First-principles data

ordered Si<sub>0.5</sub>Ge<sub>0.5</sub> (space group Cm) (-1.6% (001) biaxial strain) was studied in HSE06@PBE, where its calculated band gap equals 0.96 eV. Experiment gives Si0.5Ge0.5 (alloy, amorphous) an optical gap of 1.43 eV (film, hydrogenated a-Si,Ge:H, about 50 at.% Ge, magnetron sputtered, Tauc plot).
Within PET-OMat-S (machine-learned potential), ordered AuAl<sub>1.25</sub>In<sub>0.75</sub> (space group P-42m) is found to have a Hill shear modulus of 24.17 GPa, an isotropic Young's modulus in the Voigt–Reuss–Hill (VRH) scheme of 65.95 GPa, an elastic stiffness coefficient c<sub>11</sub> of 107.8 GPa, an elastic stiffness coefficient c<sub>12</sub> of 70.90 GPa, an elastic stiffness coefficient c<sub>13</sub> of 66.95 GPa and an elastic stiffness coefficient c<sub>33</sub> of 105.0 GPa.
Within GW (G₀W₀@PBE), ordered AlTe<sub>0.25</sub>Se<sub>0.5</sub>S<sub>0.25</sub> (space group P3m1) (-0.75% (0001) biaxial strain) is found to have a calculated band gap of 1.44 eV.
Within PBEsol, Ba<sub>2</sub>InTaO<sub>6</sub> (space group P4/mmm) (remark: without LO-TO splitting) is found to have a highest optical phonon frequency at Γ of 751 cm⁻¹.
Within PBE, ordered Ge<sub>0.75</sub>Sn<sub>0.25</sub> (space group P-6m2) is found to have an E<sub>form</sub> of 0.06 eV/atom.
Within GFN1-xTB (tight binding), AlB7N8 (space group Fmm2) (at 1 GPa) (remark: doubtful) is found to have an electron effective mass m* of 1.27 mₑ.
Nb3AsP2 (space group Cm) (Cm order with 25% unlike pairs) was studied in r2SCAN, where its cell volume per atom equals 16.5 Å³/atom.
Within PBE+D3(BJ), CuAu-I ordered In<sub>0.5</sub>Ga<sub>0.5</sub>As (space group P-4m2) (remark: without LO-TO splitting) is found to have a highest optical phonon frequency at Γ of 238 cm⁻¹.
Fe<sub>2</sub>PtPd<sub>3</sub>Ni<sub>2</sub> (space group Amm2) (uniaxial strain ∥ [010]: +3.6%) was studied in PBEsol, where its a-axis lattice constant equals 3.604 Å, its b lattice parameter equals 7.803 Å, its c-axis lattice parameter equals 7.476 Å, its ρ<sub>calc</sub> equals 11.75 g cm⁻³, its mean nearest-neighbor separation equals 2.558 Å and its shortest Pd–X distance (X in the first shell) equals 2.563 Å.
Within r²SCAN+rVV10, V2MnSi (space group Fm-3m) (remark: doubtful) is found to have an average DOS within approximately ±0.2 eV of the Fermi level of 0.646 states/eV per atom, an average band velocity magnitude at E<sub>F</sub> of 3.493 10⁵ m/s, a spin polarization near the Fermi level of -3.58 % and a maximum atom-resolved spin moment of 2.379 μ_B.
WSeTe (space group P-6m2) was studied in r²SCAN+D3(BJ), where its E<sub>form</sub> equals -0.32 eV/atom.
Sc<sub>2</sub>GaN<sub>3</sub> (space group P-3m1) (+1.2% (0001) biaxial strain) was studied in PBEsol0, where its calculated smallest direct gap equals 3.902 eV.
alpha-Ti (uniaxial strain ∥ [1-100]: +1.5%) was studied in revPBE (remark: doubtful), where its average band velocity magnitude at E<sub>F</sub> equals 2.504 10⁵ m/s.
Within PBEsol, ordered Mg<sub>0.4</sub>Zn<sub>0.6</sub>O (space group Imm2) (-1.5% (001) biaxial strain) is found to have an a-axis lattice constant of 3.195 Å, a b lattice parameter of 15.93 Å, a c-axis lattice parameter of 4.619 Å, a ρ<sub>calc</sub> of 4.587 g cm⁻³, a mean nearest-neighbor separation of 1.964 Å and a shortest Mg–X distance (X in the first shell) of 1.959 Å.
Within PBEsol, CoH (space group Fm-3m) is found to have an a-axis lattice constant of 3.652 Å, a ρ<sub>calc</sub> of 8.171 g cm⁻³ and a mean nearest-neighbor separation of 1.826 Å. When it is measured, a = 3.712 Å (powder, 95 K, neutron diffraction).
Within PBE+D3(BJ), AlBNP (space group P-6m2) is found to have an a-axis lattice constant of 3.158 Å, a c-axis lattice parameter of 6.518 Å, a ρ<sub>calc</sub> of 2.442 g cm⁻³ and a mean nearest-neighbor separation of 1.823 Å.
Within PBEsol, a nanosheet of In<sub>2</sub>SbI is found to have a mean nearest-neighbor separation of 2.953 Å, a height difference Δz between the highest and lowest atoms of 5.827 Å, an a-axis lattice constant of 4.560 Å and a mean bond length between the I site and its 4 nearest neighbours of 3.391 Å.
Within PBE+D3(BJ), WVS₄ (space group P3̄m1) (+2% equibiaxial strain in (0001), other strain components zero) is found to have an average DOS within approximately ±0.4 eV of the Fermi level of 0.267 states/eV per atom, a spin polarization near the Fermi level of -23.82 %, a maximum atom-resolved spin moment of 0.758 μ_B, a strain energy E<sub>s</sub> of 10.59 meV/atom and a mean in-plane stress σ<sub>∥</sub> (positive = tensile) of 5.045 GPa.
Within PBEsol, NaAgClBr (space group R3m) (+1.5% biaxial strain in the (0001) plane) is found to have a total (electronic + ionic) dielectric constant of 9.5.
Within r²SCAN+D3(BJ), WMo₂ReS₈ (space group Pmm2) (uniaxial ε_[100] = +3%, ε⊥ = 0) is found to have a mean nearest-neighbor separation of 2.391 Å, a shortest Re–X distance (X in the first shell) of 2.361 Å and a longest center-to-vertex distance in the Re coordination polyhedron of 2.399 Å.
Within rev-vdW-DF2, AlB<sub>3</sub>N<sub>2</sub>Sb<sub>2</sub> (space group Pmm2) is found to have a ρ<sub>calc</sub> of 4.567 g cm⁻³, a mean nearest-neighbor separation of 1.698 Å, an a-axis lattice constant of 3.412 Å, a b lattice parameter of 6.008 Å, a c-axis lattice parameter of 5.869 Å and a d<sub>avg</sub> (Sb site to first-shell neighbours) of 2.212 Å.
Within GW (G₀W₀@PBE), cubic diamond (C) is found to have a calculated smallest direct gap of 7.371 eV. Experiment gives C (Fd-3m) a smallest direct gap of 7.4 eV (diamond, single crystal, 300 K, type IIa, optical).
Co<sub>2</sub>NiSi<sub>6</sub> (space group P-3m1) (under 6 GPa) was studied in PBEsol, where its calculated band gap equals 0.00 eV.
A nanosheet of TiPtS<sub>2</sub>Se<sub>2</sub> (in the SnPtS<sub>2</sub>Se<sub>2</sub> lattice) was studied in r2SCAN (remark: doubtful), where its electron affinity (EA) equals 5.32 eV.
Within r2SCAN, ReO<sub>3</sub> (space group P6<sub>3</sub>22) is found to have a cell volume per atom of 11.3 Å³/atom. When ReO3 (Pm-3m) is measured, the volume is 13.02 Å³/atom (diffraction).
Within r²SCAN+D3(BJ)+SOC, InP (space group R-3m) is found to have a calculated smallest direct gap of 0.949 eV. When InP (cubic (-43m), F-43m) is measured, the band gap is 1.35 eV.
Hf<sub>4</sub>Co<sub>7</sub>Ge<sub>6</sub> (space group Im-3m) was studied in PBEsol, where its a-axis lattice constant equals 7.739 Å, its ρ<sub>calc</sub> equals 11.19 g cm⁻³, its mean nearest-neighbor separation equals 2.479 Å, its shortest Co–X distance (X in the first shell) equals 2.395 Å and its longest center-to-vertex distance in the Co coordination polyhedron equals 2.458 Å.
La<sub>2</sub>MgGe<sub>3</sub>Si<sub>3</sub> (space group Amm2) (in the La<sub>2</sub>AgGe<sub>3</sub>Si<sub>3</sub> lattice) was studied in PBEsol, where its average DOS within approximately ±0.2 eV of the Fermi level equals 0.320 states/eV per atom.
LaTaO<sub>4</sub> (space group P2/c) was studied in PBEsol, where its cell volume per atom equals 13.5 Å³/atom. Experiment gives LaTaO4 (Cmc21) a volume of 13.61 Å³/atom (diffraction).
Within r2SCAN, CSi<sub>7</sub> (space group Pm) (uniaxial strain ∥ [100]: -3%) is found to have an average DOS within approximately ±0.2 eV of the Fermi level of 0.057 states/eV per atom, a strain energy E<sub>s</sub> of 13.48 meV/atom and a uniaxial normal stress (compression negative) of -8.382 GPa.
Within HSE06@PBE, GeSi<sub>2</sub>O<sub>6</sub> (space group C222) (-1.5% (001) biaxial strain) is found to have a calculated smallest direct gap of 6.438 eV.
Within r2SCAN, NaCl-type AlAs is found to have a ρ<sub>calc</sub> of 4.653 g cm⁻³, a mean nearest-neighbor separation of 2.630 Å, an a-axis lattice constant of 5.259 Å and a minimum nearest-neighbour distance for Al of 2.630 Å. In experiments on AlAs (F-43m), the density is 3.73 g/cm³ (300 K).